Calculated properties

B$_2$AsBi in R3m, [11$\bar{2}$0] axis strained by +2%, remaining dimensions unchanged; hybrid DFT (HSE06); calculated smallest direct gap 0.641 eV
Fr$_3$RbNa$_2$BiAs in P3m1; HSE12s; calculated smallest direct gap 0.195 eV
K$_3$Ag$_3$SbAs in R3m; GW (G₀W₀@HSE06); calculated smallest direct gap 2.061 eV; median of the optical transition energies 3.875 eV
C$_6$H$_9$N$_3$S$_2$ in P2$_1$, (001) in-plane biaxial strain of +2.4%, no out-of-plane cell relaxation; HSE12; calculated smallest direct gap 3.303 eV; directional harmonic mean hole mass ⟨1/m$_h$*⟩⁻¹ 3.164 m_e
Ag$_2$ZnSiTe$_4$ in I$\bar{4}$; MGGAC; calculated smallest direct gap 1.853 eV
Ag2Mo2O7 in P-1; r²SCAN-L; calculated smallest direct gap 2.205 eV [expt.: smallest direct gap = 2.71 eV (diffuse reflectance)]
In$_3$AlP$_3$Sb in Pm; HSE03; calculated smallest direct gap 0.387 eV
K$_3$SeO$_4$F in P$\bar{4}$3m; HSEsol; calculated smallest direct gap 6.131 eV
GeSn2S4Se2 in C2/m, on the lattice of HfSn2S4Se2; HSE06+D3; calculated smallest direct gap 1.612 eV
C12H14N4O6Zn in P-1; GW (G₀W₀@HSE06); calculated smallest direct gap 5.902 eV
arsenic pentachloride in C2/m, pressurized to 2 GPa; GW (G₀W₀@r²SCAN); calculated smallest direct gap 3.065 eV
tin telluride in Pnma; hybrid DFT (HSE06); calculated smallest direct gap 0.987 eV [expt.: SnTe (Fm-3m): band gap = 0.18 eV]